formula & space group & case & functional & computed band gap [eV] & observed \\
\hline
antifluorite K2Se & Fm-3m & on the r2SCAN+rVV10 structure & G0W0@r²SCAN & 4.10 & - \\
rock-salt AgF & - & - & optB86b-vdW & 0.00 & band gap = 2.8 eV (4.8 K) \\
orthorhombic Rb$_{4}$Ge(P$_{2}$Se$_{6}$)$_{2}$ & Pca2$_{1}$, orthorhombic & - & HSE06 & 2.51 & Rb4Ge(P2Se6)2 (orthorhombic): band gap = 2.0 eV \\
monoclinic ZnWO$_{4}$ & P2/c, monoclinic & with r2SCAN cell and atomic positions & G0W0@r²SCAN, plus r²SCAN's shift by spin-orbit coupling & 4.57 & - \\